Computed values

Lu4PAsBi2 in #10 was studied in BEEF-vdW, where its heat of formation equals -1.01 eV atom⁻¹.
Within HSE06, CsICl2 in P63/mmc is found to have a computed band-gap energy of 3.60 eV.
Within PBEsol, MgHfIrIn in F-43m (remark: doubtful) is found to have a relative permittivity ε_r (electronic contribution, averaged over directions) of 19.16 and a zero-frequency electronic refractive index (directional average) of 4.378.
Within PBEsol, Cu3Au-type VIr3 (3 GPa) is found to have a wavenumber of the lowest-lying optical phonon at the Brillouin zone centre (negative if imaginary) of 126.7 cm-1.
Within r2SCAN+SOC, Zn5S2SeTe2 in #160 (+1.5% axial strain along [1-100] at fixed cross-section) is found to have a computed minimum direct energy gap of 0.525 eV.
Li3RhO4 in #65 (+2% biaxial strain parallel to (010)) was studied in PBEsol, where its cell volume per atom equals 8.9 A^3/atom.
NbVB4 in #47 (1/1 superlattice) was studied in PET-OMAD-S (machine-learned potential), where its Voigt–Reuss–Hill shear modulus equals 197.6 GPa, its polycrystalline Young's modulus (Hill) equals 466.9 GPa, its Poisson's ratio (Voigt–Reuss–Hill average) equals 0.181, its aggregate compressional wave velocity V_P equals 9.098 km/s, its transverse sound velocity v_t of the polycrystalline aggregate equals 5.676 km/s and its Debye temperature (elastic) equals 914.4 K.
Ca3SeC3 in #187 (+2% biaxial strain parallel to (0001)) was studied in HSE06, where its computed minimum direct energy gap equals 2.635 eV, its E_strain equals 7.521 meV/atom and its average in-plane stress (tensile positive) equals 3.133 GPa.
LaY3Pd4O10 in #6 (+1.2% biaxial strain parallel to (001)) was studied in PBEsol, where its cell volume per atom equals 12.7 A^3/atom.
Ta8Ge3C in #89 was studied in MACE-MPA-0 (machine-learned potential) (remark: without LO-TO splitting), where its top zone-centre optical mode equals 292 cm-1.
BiInS3 in #11 was studied in PBEsol, where its static relative permittivity equals 33.0.
Within HSE06+BSE, tetragonal LaVO4 in I41/amd (+3% uniaxial strain along [001]) (remark: doubtful) is found to have a binding energy of the lowest zero-momentum exciton of 1.017 eV, an energy of the first bright exciton of 3.917 eV and a BSE refractive index at 589 nm of 2.128.
Within PBEsol, Zr2RhAu in #123 is found to have a cell volume per atom of 17.9 A^3/atom.
NbMnPt2 in #139 was studied in PBEsol (remark: not the ground state), where its C12 equals 193.6 GPa, its C13 equals 175.5 GPa, its C33 equals 408.3 GPa, its C44 equals 145.9 GPa, its highest spin magnetic moment among all atomic sites equals 2.898 μB and its Poisson's ratio (Voigt–Reuss–Hill average) equals 0.284.
TaMo2N3 in #38 was studied in PET-OMAD-S (machine-learned potential), where its cell volume per atom equals 10.1 A^3/atom.
NiAs-type NbS in P63/mmc (+3% biaxial strain in the (10-10) plane) was studied in AM05, where its cell volume per atom equals 15.6 A^3/atom. Measurements on unstrained NbS (P63/mmc) find a volume of 15.42 Å³/atom (diffraction).
Within SG4, KNa2Au3SbAs in #160 is found to have a B_0 of 32 GPa.
YIn3O6 in #146 was studied in MACE-MPA-0 (machine-learned potential), where its ω_max(Γ) of the simulation cell equals 566.4 cm-1 and its E_mix (ref. In2O3 and Y2O3, both R-3c) equals 12.20 meV/atom.
AlB2-type TiB2 in P6/mmm (-0.75% uniaxial strain along [11-20]) was studied in MS1, where its cell volume per atom equals 8.5 A^3/atom. In the lab, unstrained TiB2 (P6/mmm) shows a volume of 8.55 Å³/atom (diffraction).
Within PBEsol, MgCd3Zn3Te7 in #160 (remark: without LO-TO splitting) is found to have a top zone-centre optical mode of 278 cm-1.
AgHg2InSe4 in #121 was studied in HSE06, where its computed minimum direct energy gap equals 0.396 eV and its hole effective mass (harmonic mean over directions) equals 0.126 m0.
cubic antiperovskite Mn3InN was studied in PET-OMat-S (machine-learned potential), where its wavenumber of the lowest-lying optical phonon at the Brillouin zone centre (negative if imaginary) equals 160.8 cm-1.
Within r2SCAN+D3(BJ), AgNCO in P21/m (-4.5% uniaxial strain along [100], other dimensions held) is found to have an E_strain of 3.581 meV/atom and a tension-positive uniaxial stress of -1.982 GPa.
Within HSE06, Pt5Zn in C2/m is found to have a heat of formation of -0.30 eV atom⁻¹.
AlB2As3 in P3m1 was studied in PBEsol (remark: without LO-TO splitting), where its top zone-centre optical mode equals 662 cm-1.
Within PBEsol, ordered Ba0.5Sr0.5Mg in #123 is found to have a density of states within about 0.4 eV of the Fermi energy of 0.913 states/eV per atom, a Voigt–Reuss–Hill shear modulus of 11.66 GPa, a polycrystalline Young's modulus (Hill) of 29.12 GPa, an ω_max(Γ) of the simulation cell of 167.7 cm-1, an E_mix (ref. BaMg and SrMg, both Pmma) of 4.450 meV/atom and a Poisson's ratio (Voigt–Reuss–Hill average) of 0.248.
Within PBEsol, TaTiSi4 in #8 is found to have a computed band-gap energy of 0.00 eV.
Within TPSSh, K2SnGeTe4 in #42 is found to have a computed band-gap energy of 0.88 eV.
NaAuSe2 in #12 was studied in vdW-DF (remark: doubtful: it relaxed to a cell whose proportions differ from the given one's by over 8%), where its density of states within about 0.2 eV of the Fermi energy equals 0.175 states/eV per atom and its mean magnitude of the group velocity on the Fermi surface equals 4.919 10⁵ m/s.
VTa2N3 in #155 was studied in PET-MAD-S 1.6 (machine-learned potential), where its B_0 equals 341 GPa.
Ca2BiNbO6 in #12 was studied in PBEsol, where its transverse sound velocity v_t of the polycrystalline aggregate equals 3.087 km/s and its Debye temperature (elastic) equals 429.8 K.
SnPb3C2Ge2 in #25 (-1.6% biaxial strain parallel to (001)) was studied in r²SCAN, where its wavenumber of the lowest-lying optical phonon at the Brillouin zone centre (negative if imaginary) equals 28.43 cm-1.